Crystal & Symmetry & Case & Theory & Remark & Result & experiment \\
\hline
monoclinic CuMnO$_2$ & - & - & HSE06, on the structure from r2SCAN+U & - & electronic permittivity 5.73 & - \\
Dy$_3$CrO$_6$ & R$\bar{3}$ & - & Boltzmann equation in r2SCAN & without scattering by spins & ratio of the best direction's lattice thermal conductivity to the worst's at 300 K by the Boltzmann equation in r2SCAN 1.24; lattice thermal conductivity in its worst direction at 300 K by the Boltzmann equation in r2SCAN 10.43 W/(m K); mean lattice thermal conductivity at 300 K by the Boltzmann equation in r2SCAN 12.11 W/(m K); mean lattice thermal conductivity in r2SCAN at 300 K in grains of 20 nm 2.72 W/(m K) & - \\
Gd2S3-type Sc$_2$O$_3$ & - & - & r2SCAN & - & shear modulus 76 GPa; Young's modulus 200 GPa & Sc2O3 (Ia-3): shear modulus 90.52 GPa (sonic resonance), Young's modulus 241.24 GPa (ceramic, transparent, low porosity) \\
RaAl$_4$O$_7$ & Pnma & - & r2SCAN & - & volume 13.7 Å³ per atom & - \\
Ba3Ag4Au4 & Immm & (112) surface & r2SCAN & - & surface energy 0.59 J/m² & - \\
Sb$_2$Te$_2$S & R$\bar{3}$m & - & r2SCAN+rVV10 & - & magnetic moment 0.00 μB per atom & - \\
CaHf3N4 & P63/mmc & - & r2SCAN, with independent particles & - & film's extinction coefficient k at 248 nm 0.87; film's refractive index n at 248 nm 2.47 & - \\
Mg2CdZnS4 & Pmn21 & temperature: 300 & Boltzmann equation in r2SCAN+rVV10 & - & mean lattice thermal conductivity at 300 K by the Boltzmann equation in r2SCAN 7.66 W/(m K); lattice thermal conductivity in its worst direction at 300 K by the Boltzmann equation in r2SCAN 6.26 W/(m K); ratio of the best direction's lattice thermal conductivity to the worst's at 300 K by the Boltzmann equation in r2SCAN 1.47; mean width of the phonons, as a share of their frequency, in r2SCAN with dispersion forces at 300 K 1.3 %; share of the lattice thermal conductivity that is tunnelling between modes in r2SCAN with dispersion forces at 300 K 1.89 % & - \\
Cu$_3$Pt$_3$S$_8$ & R$\bar{3}$m & - & r2SCAN & - & magnetic moment 0.00 μB per atom & - \\
AgMg$_2$GaS$_4$ & I$\bar{4}$2m & temperature: 600, carriers: holes, doping: 19 & AMSET, without screening, in r2SCAN with spin-orbit coupling & - & mobility of holes at 600 K by AMSET 1 cm²/(V s); Seebeck coefficient with 10¹⁹ holes per cm³ at 600 K by AMSET 597 μV/K; peak power factor with holes at 600 K by AMSET 4.1 μW/(cm K²) & - \\
Hf$_4$ZrN$_6$ & Cmcm & - & r2SCAN & - & magnetic moment 0.00 μB per atom & - \\
ordered Mg$_{0.5}$Hg$_{0.5}$Te & P$\bar{4}$m2 & - & r2SCAN+rVV10 & - & shear modulus 13 GPa; Young's modulus 35 GPa & - \\
K2TiO3 & Cmcm & - & HSE06 & - & formation energy -2.50 eV per atom & formation enthalpy -1610 kJ/mol \\
V$_2$MoOs & Fm$\bar{3}$m & - & r2SCAN, from the Fermi surface & - & mean plasma frequency 3.83 eV & - \\
Cs$_2$PdAg$_2$ & R$\bar{3}$m & - & r2SCAN & the magnetic order is undecided & magnetic moment 0.06 μB per atom & - \\
ilmenite NaNbO$_3$ & - & (10$\bar{1}$4) face & r2SCAN & - & surface energy 0.60 J/m² & - \\
sulvanite-type Cu$_3$VSe$_4$ & - & - & r2SCAN & - & theoretical band gap 0.99 eV & - \\
Lu6Zn23 & Fm-3m & - & r2SCAN, for the best-conducting or the mean polarisation & above a zero of ε1 at 0.73 eV that is too damped to count & energy of the lowest plasmon for the best-conducting or the mean polarisation 13.44 eV & - \\
cubic perovskite KUO$_3$ & - & temperature: 300 & Boltzmann equation in the hybrid HSE06 & without scattering by spins & mean lattice thermal conductivity at 300 K by the Boltzmann equation in HSE06 6.55 W/(m K); lattice thermal conductivity in its worst direction at 300 K by the Boltzmann equation in HSE06 6.55 W/(m K); ratio of the best direction's lattice thermal conductivity to the worst's at 300 K by the Boltzmann equation in HSE06 1.00 & - \\
ordered Ga$_{0.5}$Al$_{0.5}$Sb & P$\bar{4}$m2 & - & Boltzmann equation in the hybrid HSE06 & - & ratio of the best direction's lattice thermal conductivity to the worst's at 300 K by the Boltzmann equation in HSE06 1.10; lattice thermal conductivity in its worst direction at 300 K by the Boltzmann equation in HSE06 42.69 W/(m K); mean width of the phonons, as a share of their frequency, in HSE06 at 300 K 0.4 %; mean lattice thermal conductivity at 300 K by the Boltzmann equation in HSE06 45.62 W/(m K) & - \\
Heusler Co2FeSn & Fm-3m & - & Meep, on r2SCAN & - & wire-grid extinction ratio at 248 nm 27.4 dB; wire-grid transmittance at 248 nm 44 % & - \\
Bi4O7 & P-1 & - & G0W0 with spin-orbit coupling & - & theoretical band gap 2.35 eV & band gap 1.89 eV (optical gap quoted from earlier work) \\
Fe$_5$Zn$_4$ & I4/mmm & - & r2SCAN & - & magnetic moment 1.44 μB per atom & - \\
Ra2Mg(BO3)2 & R-3m & - & r2SCAN & - & volume 13.2 Å³ per atom & - \\
Sc$_3$IrZn$_2$ & P$\bar{3}$m1 & (10$\bar{1}$2) face & r2SCAN & - & surface energy 1.64 J/m² & - \\
TbK$_{3}$F$_{6}$ (100) & P2$_{1}$/c & - & r2SCAN & - & surface energy 0.38 J/m² & - \\
TbFeAl & Amm2 & - & r2SCAN+DMFT at 600 K with a fixed double counting & 4f levels left out & daylight transmittance of a metal's 10 nm film by DMFT 21 %; paramagnet's gap in DMFT's optics 0.0 eV; weight of the conductivity under 0.5 eV by DMFT, as a share of the bands' 96 %; absorption coefficient at 5000 nm by DMFT 25.6 per μm; reflectance at 5000 nm by DMFT 82 %; solar absorptance of a flat surface by DMFT 38 % & - \\
RhPt$_3$Bi$_8$ & P2/m & - & PBEsol & - & resistivity at 300 K of a square wire 8 nm wide 37.1 μΩ cm & - \\
ordered BeSe$_{0.5}$S$_{0.5}$ & P$\bar{4}$m2 & - & r2SCAN & - & bulk modulus 88 GPa & - \\
GdIr & Cmcm & - & phonons alone in PBEsol, with the spins held in order, at 300 K & - & phonon-limited mean free path of electrons at 300 K 21.7 nm; phonon-limited resistivity at 300 K 33.28 μΩ cm & - \\
HfN & P6$_3$/mmc & - & r2SCAN & - & density 13.74 g/cm³; cohesive energy 7.49 eV/atom; states at Fermi level 0.099 per eV per atom & HfN (Fm-3m): density 14 g/cm³ (theoretical density); HfN (cubic, Fm-3m): cohesive energy 7.57 eV per atom (atomization energy from thermochemical data at 298 K) \\
Fe$_2$Co$_3$Al & P$\bar{3}$m1 & - & r2SCAN & - & shear modulus 122 GPa; Young's modulus 307 GPa & - \\